First-principles data

tetragonal YOCl(100) surface, slab thickness = 5.9 Å by PBE0@PBE -> computed minimum direct energy gap 5.680 eV
ε-In2S3(10-11) surface, slab thickness = 5.5 Å by HSE06@PBE -> computed minimum direct energy gap 2.409 eV; vs observed: bulk In2S3 (β, I41/amd): smallest direct gap = 2.03 eV (300 K, optical)
trigonal MgZnO2(11-20) surface (No. 156), slab thickness = 6.6 Å by HSE06@PBE -> computed minimum direct energy gap 3.782 eV; vs observed: MgZnO2 (alloy, P63mc): band gap = 4.5 eV (film)
theta-Al2O3 (C2/m), (100) surface, 5.8 Å film by HSEsol -> computed minimum direct energy gap 5.912 eV; vs observed: bulk Al2O3 (sapphire, R-3c): band gap = 9.0 eV
trigonal GaAl5N6(10-10) surface (No. 157), slab thickness = 9.4 Å by PBE0@PBE -> computed minimum direct energy gap 4.742 eV
InGa4AlN6 (Cm), (010) surface, 4.9 Å film by PBE0@PBE -> computed minimum direct energy gap 3.130 eV
rock-salt SnSe(001) surface (No. 225), slab thickness = 9.1 Å by HSE06 -> computed minimum direct energy gap 0.687 eV; vs observed: bulk SnSe (orthorhombic (GeS-type, Pnma)): smallest direct gap = 1.07 eV (single crystal, 20 K, photoreflectance)
Ga2TeSe (P63mc) by HSE06@PBE -> computed minimum direct energy gap 0.996 eV; vs observed: GaTe0.5Se0.5 (alloy, monoclinic, C2/m): band gap = 1.8 eV (nanostructure, photoluminescence)
α-PbO2-type GeO2 (Pbcn) by LDA -> computed minimum direct energy gap 1.663 eV; vs observed: GeO2 (rutile, P42/mnm): band gap = 4.68 eV
cubic AlP(110) surface, slab thickness = 5.8 Å by HSE06 -> computed minimum direct energy gap 1.239 eV; vs observed: bulk AlP (F-43m): smallest direct gap = 3.6 eV (298 K, at zone centre)
3R-MoSe2, 2D sheet, 1-layer by SCAN -> computed minimum direct energy gap 1.495 eV; vs observed: bulk MoSe2 (P63/mmc): smallest direct gap = 1.55 eV (single crystal, 300 K, A exciton transition energy, exciton binding not added, piezoreflectance)
CsK3Cl4 (R-3m), (11-20) surface, 6.9 Å film by WC -> computed minimum direct energy gap 4.419 eV
NaCl-type CaSe(001) surface, slab thickness = 5.9 Å by r2SCAN -> computed minimum direct energy gap 2.879 eV; vs observed: bulk CaSe (NaCl type, Fm-3m): smallest direct gap = 4.9 eV (single crystal, 2 K, direct gap at X point)
cubic LiI(110) surface (No. 225), slab thickness = 12.8 Å by PBE -> computed minimum direct energy gap 3.779 eV; vs observed: bulk LiI (Fm-3m): band gap = 5.9 eV
monoclinic Ge2Sc2SeTe4(010) surface (No. 8), slab thickness = 5.8 Å by HSE06 -> computed minimum direct energy gap 2.265 eV
LiCaN (Pnma), (010) surface, 3.6 Å film by r2SCAN -> computed minimum direct energy gap 0.612 eV
monoclinic WMoO4 (No. 8), 2D sheet, 3L by PBE+D3(BJ) -> computed minimum direct energy gap 1.473 eV
orthorhombic Sb2Te3 (No. 62), 2D sheet, 3L by HSE06@PBE -> computed minimum direct energy gap 0.824 eV
orthorhombic CsI3 (No. 62) by PBE0@PBE -> computed minimum direct energy gap 3.479 eV; vs observed: band gap = 1.79 eV (single crystal)
tetragonal SnTiO4 (No. 109) by HSE06 -> computed minimum direct energy gap 3.265 eV
rhombohedral ZnSiN2(11-20) surface (No. 160), slab thickness = 4.6 Å by HSE06@PBE -> computed minimum direct energy gap 2.628 eV
rutile SnO2(001) surface (No. 136), slab thickness = 9.6 Å by HSE06@PBE -> computed minimum direct energy gap 2.250 eV; vs observed: bulk SnO2 (P42/mnm): band gap = 3.5 eV (approximate)
trigonal Si2GeSn(11-20) surface (No. 156), film thickness: 4.1 Å, termination: H by LDA -> computed minimum direct energy gap 3.042 eV
orthorhombic Ga3P2As(110) surface (No. 36), slab thickness = 7.6 Å by HSE06@PBE -> computed minimum direct energy gap 2.649 eV